Calculated properties

1. Cu2P in Fm-3m: revTPSS magnetic moment 0.00 μB/atom
2. CaAl2SiO6 in No. 5, (22-1)-oriented surface: r²SCAN surface energy 1.40 J/m2
3. TiNi2Pt in No. 63, point defect V_Ni[0]: r²SCAN change of the net moment by a vacancy 0.00 μB
4. BaCu9Al2 in No. 141: r²SCAN surface energy of the lowest termination of the easiest face 0.60 J/m²
5. Zr12Sn2RuTaO32 in No. 121: r²SCAN formation energy -3.23 eV/atom
6. La12Mo11ReON35 in No. 1: HSEsol magnetic moment 0.00 μB/atom
7. Ca27Po2S25 in No. 71: r²SCAN volume 23.9 Å³/atom
8. LaCu3Fe4O12 in Im-3: r2SCAN+U bulk modulus 206 GPa [measured: bulk modulus 133 GPa (volume against hydrostatic pressure)]